Computed values

Task: estimate the LAK result for Ga5AlN6 (gallium aluminum nitride) [#8] (-3.6% uniaxial deformation along [010]).
Answer: calculated direct gap Eg,dir 2.775 eV

Task: estimate the SevenNet-0 (machine-learned potential) result for Zr2CN [#15].
Answer: total-energy difference E − E(ordered C2/m) -0.405 meV per atom

Task: estimate the PBEsol result for the Ag-Cu-Al compound AgCuAl [#156].
Answer: Debye temperature ΘD from the average sound velocity 313.2 K

Q: What does PBEsol give for YScBN3 [Imm2]?
A: The average electron effective mass is 0.44 m₀.

Q: What does r²SCAN give for Ta3NbN4 (tantalum niobium nitride) [#25]?
A: The ρ is 13.48 g/cm³ and the ⟨dNN⟩ is 2.207 Å.

Q: What does AM05 give for Li2YB2C [#139]?
A: The density of states within about 0.2 eV of the Fermi energy is 0.307 states/eV per atom.

Task: estimate the PBEsol result for the Nb-W-Mo compound NbW2Mo [#35].
Answer: maximum first-shell bond length around tungsten 3.217 Å

Q: What does MACE-MPA-0 (machine-learned potential) give for Pb2ZrHfO6 (lead zirconium hafnium oxide) [#99] ((001) biaxial strain, ε∥ = +1%, ε⊥ = 0)?
A: The strain energy is 3.052 meV per atom and the average in-plane stress (tensile positive) is 3.169 GPa.

Task: estimate the MACE-MPA-0 (machine-learned potential) result for FeIr2Ni4Ge (iron iridium nickel germanide) [#123] (under biaxial strain of -1% in the (100) plane).
Answer: strain energy 2.938 meV per atom and average in-plane stress (tensile positive) -3.845 GPa

Task: estimate the PBE result for Li2SnWSe6 (lithium tin tungsten selenide) [#146] (remark: doubtful: it includes the strain energy of another functional's geometry).
Answer: formation energy per atom -0.49 eV/atom

Q: What does LDA give for NaCl-type indium(II) selenide?
A: The density of states within about 0.2 eV of the Fermi energy is 0.486 states/eV per atom, the mean magnitude of the group velocity on the Fermi surface is 8.712 10⁵ m/s, the shear modulus (VRH average) is 18.96 GPa and the Hill-averaged Young's modulus is 51.57 GPa.

Task: estimate the PET-OMat-S (machine-learned potential) result for the K-Na-Pb compound KNaPb7 [#156].
Answer: cell volume per atom 36.2 Å^3/atom

Q: What does PBEsol give for lonsdaleite elemental silicon?
A: The energy difference ΔE with respect to the Ia-3 phase is -109.5 meV per atom.

Q: What does HSE06@PBE give for MgGe2O3 [#99]?
A: The calculated bandgap energy is 1.90 eV.

Task: estimate the PBE result for Zn6Cd2SeS5Te2 [#35] (under biaxial strain of -1% in the (001) plane).
Answer: cell volume per atom 24.0 Å^3/atom

Q: What does PBEsol give for AlInPSb [#160] (under biaxial strain of +2% in the (0001) plane) (remark: without LO-TO splitting)?
A: The top zone-centre optical mode is 406 cm⁻¹.

Task: estimate the PET-OMat-S (machine-learned potential) result for CrVO3 (chromium vanadium oxide) [#161] ((0001) biaxial strain, ε∥ = +1%, ε⊥ = 0).
Answer: strain energy 2.946 meV per atom and average in-plane stress (tensile positive) 4.414 GPa

Q: What does GW (G0W0 from PBE) give for Zr2HfS3Se3 [#156]?
A: The calculated bandgap energy is 1.35 eV.

Task: estimate the PBE+U result for Pb3ZrTi2O9 (lead zirconium titanium oxide) [#65] (remark: doubtful).
Answer: hole effective mass (harmonic mean over directions) 0.495 m₀

Q: What does PBEsol give for the Co-Rh compound CoRh [#63] (remark: not the ground state)?
A: The formation energy per atom is 0.08 eV/atom.

Task: estimate the MACE-MPA-0 (machine-learned potential) result for CoV2RuO6 (cobalt vanadium ruthenium oxide) [#146].
Answer: cell volume per atom 10.6 Å^3/atom

Task: estimate the r²SCAN result for Zn2Cd2S3Se [#160] (uniaxial [0001] strain of +3%, laterally clamped).
Answer: hole effective mass (harmonic mean over directions) 0.413 m₀, strain energy 7.241 meV per atom and σ_uniaxial (tensile > 0) 3.523 GPa

Q: What does PBEsol give for Sc3In2AlN6 (scandium indium aluminum nitride) [#8]?
A: The cell volume per atom is 11.2 Å^3/atom.

Task: estimate the HSE06@PBE result for WMo3O8 [P-6m2].
Answer: calculated direct gap Eg,dir 2.075 eV

Task: estimate the PBE result for NaRuO2 (sodium ruthenium oxide) [#166] (-1.5% uniaxial deformation along [0001]).
Answer: mean transverse normal strain 0.464 %

Task: estimate the PET-OMAD-S (machine-learned potential) result for SrTaP2Cl [Ima2] (+2.4% biaxial strain in the (001) plane).
Answer: cell volume per atom 23.1 Å^3/atom

Task: estimate the PET-OMat-S (machine-learned potential) result for a sheet of BiSbTe3 (remark: without LO-TO splitting).
Answer: top zone-centre optical mode 165 cm⁻¹

When Ca3BN3 (P4/mmm) is measured, the volume is 14.78 Å³/atom (diffraction).
Task: estimate the MACE-MPA-0 (machine-learned potential) result for Ca3BN3 [#123].
Answer: cell volume per atom 14.9 Å^3/atom

Task: estimate the PBE result for Si3C2 [#8] (+1.6% uniaxial deformation along [010]).
Answer: unit-cell parameter a 18.11 Å, lattice constant b 2.966 Å, lattice constant c 4.678 Å, ρ 2.959 g/cm³, ⟨dNN⟩ 1.863 Å and shortest center-to-vertex distance in the Si coordination polyhedron 1.856 Å

Task: estimate the PBE result for the Ag-Au-Sn compound Ag2AuSn [#225] (using the Ag2NiSn cell parameters).
Answer: density of states within about 0.2 eV of the Fermi energy 0.233 states/eV per atom and mean magnitude of the group velocity on the Fermi surface 11.84 10⁵ m/s

Task: estimate the PBEsol result for Sr2TiNbO6 (strontium titanium niobium oxide) [#123] (+2.4% uniaxial deformation along [110]).
Answer: calculated bandgap energy 0.00 eV

When Ta2O5 (phase not stated) is measured, the band gap is 4.0 eV (n-type).
Task: estimate the LAK result for ditantalum pentoxide [#139] (under 5 GPa pressure).
Answer: calculated bandgap energy 2.42 eV